Calculated properties

According to r²SCAN+rVV10, WTaN (space group P4/nmm) has a B0 of 347 GPa. According to DFT (r2SCAN), VS (space group P6_3/mmc) has a B0 of 97 GPa. At the DFT (r2SCAN) level, Si2Se (space group Ama2) shows a B0 of 64 GPa. At the r²SCAN+U level, Fe2TlNa3O6 (space group C2/m) shows a B0 of 112 GPa. According to DFT (r2SCAN), Y6CN2 (space group C2/m) has a B0 of 78 GPa. According to DFT (r2SCAN), MoB3 (space group R-3m) has a B0 of 280 GPa. At the DFT (r2SCAN) level, Gd2O2Te (space group I4/mmm) shows a B0 of 82 GPa. At the r²SCAN+U level, V2CuCaO7 (space group P2/c) shows a B0 of 81 GPa. At the DFT (r2SCAN) level, MgHf4O9 (space group C2/m) shows a B0 of 179 GPa. At the DFT (r2SCAN) level, Sc6SeS5 (space group C2/m) shows a B0 of 102 GPa. At the r²SCAN+rVV10 level, AlZnSbTe (space group Pmn2_1) shows a B0 of 54 GPa. According to DFT (r2SCAN), LaYAu2 (space group Amm2) has a B0 of 79 GPa. According to DFT (r2SCAN), In2Ca3O6 (space group Pbam) has a B0 of 128 GPa. At the DFT (r2SCAN) level, CrV2Ti (space group Immm) shows a B0 of 105 GPa. At the DFT (r2SCAN) level, Sr4Zn3Si5 (space group P63/mmc) shows a B0 of 59 GPa. At the r²SCAN+rVV10 level, AlInMgS4 (space group P3m1) shows a B0 of 41 GPa. At the r²SCAN+rVV10 level, Al3YCl12 (space group P3_112) shows a B0 of 8 GPa. At the DFT (r2SCAN) level, K2MgO2 (space group Ibam) shows a B0 of 50 GPa. At the DFT (r2SCAN) level, ScBi3O6 (space group R-3) shows a B0 of 74 GPa. At the r²SCAN+U level, CaLaCr2O6 (space group Pmn21) shows a B0 of 191 GPa. At the r²SCAN+rVV10 level, Ta3YO9 (space group P2_1/m) shows a B0 of 154 GPa. According to r²SCAN+rVV10, Sc2Si (space group Pnma) has a B0 of 86 GPa. According to DFT (r2SCAN), TlFe2Se2 (space group Cmcm) has a B0 of 43 GPa. At the r²SCAN+rVV10 level, GaGeTe3 (space group P-31m) shows a B0 of 29 GPa. When Sn2Gd2O7 (Fd-3m) is measured, the bulk modulus is 193 GPa (polycrystal, ultrasonic resonance). At the DFT (r2SCAN) level, pyrochlore Sn2Gd2O7 shows a B0 of 185 GPa. At the DFT (r2SCAN) level, Ca4Bi3 (space group I-43d) shows a B0 of 37 GPa. According to DFT (r2SCAN), In3Sc5Li (space group P6_3/mcm) has a B0 of 65 GPa. At the r²SCAN+rVV10 level, alpha-BeSO4 shows a B0 of 39 GPa. According to DFT (r2SCAN), Mn3Se2S4 (space group Pbca) has a B0 of 62 GPa. According to DFT (r2SCAN), HfTe4 (space group P4/mcc) has a B0 of 30 GPa. At the DFT (PBEsol) level, PtSbTe (space group P2_13) shows a B0 of 107 GPa. According to DFT (r2SCAN), ScSi2 (space group Cmcm) has a B0 of 93 GPa.